MoAgNi2 (I4/mmm)
functional: rev-vdW-DF2
density of states within about 0.2 eV of the Fermi energy: 1.098 states/eV per atom
average Fermi velocity: 2.014 10⁵ m/s

InHf3N (Pm-3m)
functional: vdW-DF-cx
min. optical phonon freq. at Γ (imag. as negative): 93.35 cm-1

ordered Sn0.2Si0.8 (I-4m2), constrained to the GeSi4 lattice
functional: r2SCAN
min. optical phonon freq. at Γ (imag. as negative): 56.33 cm-1

MgGeSe2 (P-3m1)
functional: PET-OMAD-S (machine-learned potential)
V/N: 21.5 Å3/atom

Al3As2Sb (I-4m2)
functional: mTASK
hole eff. mass (directional harmonic avg.): 0.288 m0

BAl3N2P2 (P3m1)
functional: HSE06
V/N: 14.1 Å3/atom

MoN (I4/mmm), constrained to the CrN lattice
functional: HSE03
density of states within about 0.4 eV of the Fermi energy: 0.597 states/eV per atom
max. Γ phonon freq. (computed cell): 549.9 cm-1

AgCuGe2N2O2 (Pm)
functional: HSE06
theoretical VBM–CBM gap: 2.19 eV

ZnTi3B4 (Pmmm)
functional: PET-OMAD-S (machine-learned potential)
V/N: 9.9 Å3/atom

La5Nb2O12 (C2/m)
functional: HSE06
remark: doubtful: a missing or small moment may come from starting with too little spin, or none
theoretical VBM–CBM gap: 0.00 eV

RhAuCu4 (F-43m)
functional: PBEsol
intraband plasma frequency ω_p (isotropic average): 5.513 eV
direction-averaged ρλ: 9.945 10⁻¹⁶ Ω m²
ν (Hill average): 0.343
longitudinal sound velocity v_l (polycrystalline): 4.738 km/s
aggregate shear-wave velocity V_S: 2.316 km/s
θ_D^el: 333.0 K

BaAgAuF6 (C2)
functional: HSE03
V/N: 18.6 Å3/atom

Pb5Ge2S5Se2 (R3m)
functional: MACE-MPA-0 (machine-learned potential)
remark: without LO-TO splitting
highest Γ-point phonon frequency: 260 cm-1

ordered In0.75Al0.25As0.75Sb0.25 (Pmm2)
functional: HSE06
longitudinal sound velocity v_l (polycrystalline): 4.351 km/s
aggregate shear-wave velocity V_S: 2.431 km/s
θ_D^el: 263.6 K

B2NP (I-42d), ε_[100] = -2%, uniaxial
functional: M06-SX
theoretical VBM–CBM gap: 3.12 eV

Al2Ga2In3P7 (R3m)
functional: PBEsol
hole eff. mass (directional harmonic avg.): 0.229 m0
Voigt–Reuss–Hill shear modulus: 40.07 GPa
Young's modulus (Voigt–Reuss–Hill average): 102.3 GPa
C11: 135.3 GPa
C12: 48.44 GPa

ZnSc4Zr (P4/mmm)
functional: PBEsol
min. optical phonon freq. at Γ (imag. as negative): 70.89 cm-1
ρ_ph(300 K) in the ab plane: 69.30 μΩ cm
300 K lattice-scattering resistivity along c: 86.60 μΩ cm
electron-phonon coupling constant λ: 0.458
300 K electron mean free path: 2.353 nm

black P (Cmce), under +3% shear between [100] and [001]
functional: HSE06+D3(BJ)
theoretical VBM–CBM gap: 0.00 eV
observed: unstrained P (orthorhombic layered black phosphorus, Cmce): band gap = 0.3 eV (electrical measurements)

InScC (R-3m), constrained to the ScInO lattice
functional: HISS
density of states within about 0.2 eV of the Fermi energy: 0.386 states/eV per atom

GaCoBa2 (R3m), ε_[11-20] = +0.5%, uniaxial
functional: PBEsol
V/N: 33.2 Å3/atom

InHf2C (R3m)
functional: PBEsol
density of states within about 0.2 eV of the Fermi energy: 0.245 states/eV per atom
average Fermi velocity: 6.206 10⁵ m/s

CuTaGe (P63/mmc), constrained to the ZrCuGe lattice
functional: HSE06
theoretical VBM–CBM gap: 0.00 eV

CdMg5S2Se2Te2 (P1)
functional: HSE06
remark: without LO-TO splitting
highest Γ-point phonon frequency: 334 cm-1

B5P2As2Sb (R3m)
functional: PBEsol
bulk modulus K: 141 GPa